Calculated properties

PBE gives Ga substituting for Zn (site 1 of 3) in Cd3Zn3S5Te (space group P3m1) (1 in 9) (remark: doubtful: it includes the strain energy of another functional's geometry) a substitution energy of 1.09 eV.

PET-OMat-S (machine-learned potential) predicts that an Al-on-Ga substitution in ordered In0.75Ga0.25N (space group No. 6) (1 of 4 replaced) has a substitution energy of -1.74 eV.

PBE predicts that neutral interstitial N in PtZn2 (space group No. 225) (24-atom cell, chemical potentials of the pure elements) has a formation energy of 2.35 eV.

MACE-MPA-0 (machine-learned potential) gives Li2TiSiO5 (space group P4/nmm) a volume of 10.5 Å³ per atom.

PET-OMat-S (machine-learned potential) predicts that ordered Sn1.5Ge1.5N4 (space group No. 174) has a formation energy of 0.12 eV per atom.

PBE0@PBE gives the neutral Sn vacancy in a sheet of ZrSn2S6 (27-atom simulation cell) a computed widest gap near the Fermi level of 2.638 eV and a computed gap between filled and empty levels of 2.638 eV.

PBE gives a TiPdSi2(100) slab (space group No. 31) (5.9-Å-thick slab) a work function of 4.58 eV.

PBE predicts that a CuIn2(010) slab (space group No. 12) (5.3-Å-thick slab) has a computed band gap of 0.00 eV.

r²SCAN predicts that the (11-20) surface of CuZnSe2 (space group R3m) (7.8 Å film) (remark: doubtful: it includes the strain energy of another functional's geometry) has a surface energy of 0.47 J/m².

PBE+D3(BJ) gives a sheet of Pt3Se4Te2 (space group P3m1) (1 layer) a density of states within about 0.2 eV of the Fermi level of 0.272 states/eV per atom.

PBE+D3(BJ) gives a 2D slab of monoclinic molybdenum ditelluride (layer number N = 1) a mean distance to the nearest neighbour of 2.731 Å, a height between the outermost atoms of 4.140 Å, a lattice constant a of 3.371 Å and a lattice constant b of 6.353 Å.

PBE predicts that the (10-10) facet of zincite (zinc oxide) (11.2-Å-thick slab) (remark: doubtful: it includes the strain energy of another functional's geometry) has a surface energy of 0.91 J/m².

TPSS gives WAu (space group No. 221) a volume of 16.6 Å³ per atom.

rev-vdW-DF2 gives the neutral Ti self-interstitial in TiSn2S4Se2 (space group No. 156) (36-atom simulation cell) (remark: doubtful: the moment doesn't fit the electron count, so bands are partly filled on this k-mesh) a computed gap between filled and empty levels of 0.000 eV.

PBEsol gives CuInSTe (space group No. 160) an elastic constant C13 of 39.50 GPa, an elastic constant C33 of 90.48 GPa, an elastic constant C44 of 15.79 GPa, a Poisson's ratio (Hill average) of 0.389, a longitudinal speed of sound in a polycrystal of 3.741 km/s and a transverse speed of sound in a polycrystal of 1.592 km/s.

r²SCAN predicts that SiGe5 (space group No. 119) has a volume of 22.3 Å³ per atom.

BLYP predicts that a CsCl-type AlRu(110) slab (6.3-Å-thick slab) has a density of states within about 0.2 eV of the Fermi level of 0.940 states/eV per atom.

LDA (VWN) predicts that a Ge-on-Si substitution in Heusler Co2FeSi (25% Ge-doped) (remark: doubtful) has a density of states within about 0.4 eV of the Fermi level of 0.871 states/eV per atom and a spin polarisation near the Fermi level of -51.55 %.

PBEsol predicts that MoSi3C4 (space group No. 156) has a density of states within about 0.2 eV of the Fermi level of 0.171 states/eV per atom, a shear modulus (Hill average) of 142.5 GPa, a Young's modulus (Hill average) of 352.8 GPa, an elastic constant C11 of 443.8 GPa, an elastic constant C12 of 135.1 GPa and an elastic constant C13 of 87.29 GPa.

In the lab, Ti (P63/mmc) shows a mean surface energy of 1.7 J/m². CHGNet 0.3.0 (machine-learned potential) gives a face-centered cubic titanium(001) slab (18.3-Å-thick slab) a surface energy of 0.81 J/m².

PET-OMat-S (machine-learned potential) predicts that a neutral P-on-As antisite (next to 4 Al) in InAl2As2P (space group P3m1) (54-atom cell, from the pure elements) has a formation energy of -0.20 eV.

HSEsol predicts that the (111) surface of diamond cubic Si (space group Fd-3m) (15.8 Å film, hydrogen-capped) has an ionization energy of 5.14 eV.

r²SCAN gives a neutral Ga vacancy in Zr2Ga (space group I4/mcm) (24-atom cell, Zr-rich) (remark: doubtful: it includes the strain energy of another functional's geometry) a formation energy of 1.12 eV.

As measured, PbSe (Fm-3m) has a smallest direct gap of 0.29 eV (rocksalt, 300 K, direct). RPBE predicts that rock-salt lead selenide has a computed smallest direct gap of 0.349 eV.

r2SCAN+rVV10 predicts that the (110) surface of W2Mo (space group C2/m) (9.0 Å film) has a density of states within about 0.2 eV of the Fermi level of 0.709 states/eV per atom.

r²SCAN gives WPb2 (space group No. 180) a density of states within about 0.2 eV of the Fermi level of 0.602 states/eV per atom.

As measured, Au (Fm-3m) has a mean surface energy of 1.41 J/m² (near melting point). EAM (force field) predicts that a face-centered cubic gold(110) slab (13.0-Å-thick slab) has a surface energy of 0.98 J/m².

PET-OMAD-S (machine-learned potential) predicts that In4AlAs2P2Sb (space group No. 5) has a bulk modulus of 57 GPa.

r²SCAN gives Hf3ZrNb4N8 (space group No. 187) a lattice constant a of 6.091 Å and a lattice constant c of 5.556 Å.

RPBE gives a neutral Sn vacancy in SnSi5 (space group I-4m2) (30-atom cell, Si-rich) (remark: doubtful: it includes the strain energy of another functional's geometry) a formation energy of 1.70 eV.

Measurements on ScSb (Fm-3m) find a formation enthalpy of -224 kJ/mol (298 K, direct synthesis calorimetry). LDA predicts that rock-salt scandium antimonide (space group No. 225) has a formation energy of -1.03 eV per atom.

PET-OMat-S (machine-learned potential) predicts that HfPdBi (space group I4mm) has a lowest optical phonon at the zone centre (negative if imaginary) of 47.51 cm⁻¹.